GGA-PBE gives Zn2HgCaS4 (P3m1) (remark: without LO-TO splitting) an ω_max(Γ) of 345 1/cm. GGA-PBEsol gives ordered Ga0.5Al0.5Sb (R3m) (remark: without LO-TO splitting) an ω_max(Γ) of 317 1/cm. GGA-PBEsol gives ordered Mg0.5Zn0.5S0.5Se0.5 (P3m1) (under biaxial strain of +2.4% in the (0001) plane, other dimensions fixed) (remark: without LO-TO splitting) an ω_max(Γ) of 322 1/cm. GFN1-xTB (tight binding) gives ordered Si0.5Ge0.5 (P1) (at 5 GPa) (remark: without LO-TO splitting) an ω_max(Γ) of 420 1/cm. In experiments on Si0.5Ge0.5 (diamond-type random alloy, Fd-3m), the highest zone-centre phonon is 490 cm⁻¹ (film, 300 K, Raman scattering). SevenNet-0 (machine-learned potential) predicts that Ge3Sn (P-4m2) (remark: without LO-TO splitting) has an ω_max(Γ) of 198 1/cm. PBE+D3(BJ) predicts that ordered Hf0.5Ti0.5S2 (P-3m1) (biaxial ε_∥ = -2%, (0001) plane) (remark: without LO-TO splitting) has an ω_max(Γ) of 377 1/cm. GGA-PBE gives Rb2NiF6 (rubidium hexafluoronickelate(IV)) (Fm-3m) (remark: without LO-TO splitting) an ω_max(Γ) of 599 1/cm. GGA-PBEsol gives B4As3Sb (Cm) (remark: without LO-TO splitting) an ω_max(Γ) of 703 1/cm. MACE-MPA-0 (machine-learned potential) predicts that Al2GaScO6 (R3) (remark: without LO-TO splitting) has an ω_max(Γ) of 684 1/cm. GGA-PBE predicts that ordered Ga0.5Al0.5P (P-4m2) (biaxial ε_∥ = +1%, (001) plane) (remark: without LO-TO splitting) has an ω_max(Γ) of 419 1/cm. MACE-MPA-0 (machine-learned potential) gives CuMgO2 (R-3m) (remark: without LO-TO splitting) an ω_max(Γ) of 482 1/cm. PET-OMAD-S+D3(BJ) (machine-learned potential) gives ordered InSe0.25S0.75 (P3m1) (remark: without LO-TO splitting) an ω_max(Γ) of 295 1/cm.